Compound; Symmetry; Case; Method; Remark; Work function [eV]; experiment
Ru; Fm-3m, no. 225; (311) facet, 6.9 Å thick; optB88-vdW; -; 4.81; Ru (P63/mmc): work function = 4.52 eV (mean of literature values, surface cleanliness less certain)
SnIrO4; I41md; (110) surface, 4.6 Å film; PBE; -; 5.93; -
AuCu3-type Sn₃Y; Pm-3m, no. 221; (111) facet, 13.4 Å thick; PBE; -; 3.85; -
rutile CoF₂; -; (100) facet, 6.9 Å thick; PBEsol; -; 5.60; -
corundum V₂O₃; -; (0001) facet, 4.7 Å thick; PBEsol; -; 3.24; V2O3 (R-3c): work function = 4.9 eV (average for clean surface)
corundum-type Ti₂O₃; R-3c, no. 167; (0001) facet, 4.7 Å thick; PBE; -; 3.30; Ti2O3 (R-3c): work function = 3.9 eV (single crystal, (10-12) face, UHV cleaved)
Ti₂GeSi₃; P2/c, no. 13; (001) facet, 6.4 Å thick; r2SCAN; -; 3.90; -
PbMg; Pmma, no. 51; (100) facet, 16.0 Å thick; PBE+D3(BJ); doubtful: the cells may differ in a second way, such as a distortion that only some of them made, so their differences needn't come from the stated change; 3.87; -
W3MoSi8; Immm; (010) surface, 3.9 Å film; r2SCAN; -; 4.56; -
NiCuAl; P3m1; (11-20) surface, 8.0 Å film; r2SCAN; -; 4.39; -
WTe₂; -; Bi_W center in a sheet, in-plane strain εxx = εyy = -0.75%, 14.3% Bi; PBE; -; 4.32; -
B1 InP; -; (110) facet, 3.9 Å thick; PBE; -; 4.66; InP (F-43m): work function = 4.65 eV ((110) face)